First-principles data

hexagonal La<sub>2</sub>Rh<sub>3</sub>Ge (10-10) (P6<sub>3</sub>/mmc), t<sub>film</sub> = 4.9 Å / DFT-PBEsol / theoretical band gap: 0.00 eV
hexagonal PbO (lead(II) oxide) (P6<sub>3</sub>mc), 2D form, 4 monolayers / DFT-HSE06 / theoretical smallest direct gap: 2.682 eV / hole mass (harmonic mean over directions): 2.729 m_e; vs measured: bulk PbO (P4/nmm): smallest direct gap = 2.84 eV (300 K, optical absorption)
monoclinic At<sub>2</sub>Br (C2), 2D form, 1-layer / DFT (LDA) / energy of formation: -0.27 eV/atom
Cu4Zn8Sn (C2/m), Hg substituting for Zn (14-fold site), 1 in 16 / r2SCAN+SOC / substitution energy: 0.31 eV
monoclinic HfSSe (C2/c), 2D form, 1-layer / DFT-r2SCAN / theoretical smallest direct gap: 1.224 eV
tetragonal NbPt<sub>12</sub>Zn<sub>3</sub> (P4/mmm), Au<sub>Pt</sub> (site 1 of 5), substituted fraction x = 1/24 / DFT-PBEsol / substitution energy: 0.97 eV
cubic Rb<sub>2</sub>KRhF<sub>6</sub> (110) (Fm-3m), t<sub>film</sub> = 12.6 Å / r2SCAN+D3(BJ) / ionization energy: 4.78 eV
monoclinic CoCu<sub>3</sub>Ni (Cm) / DFT-PBEsol / net moment: 0.40 μB/atom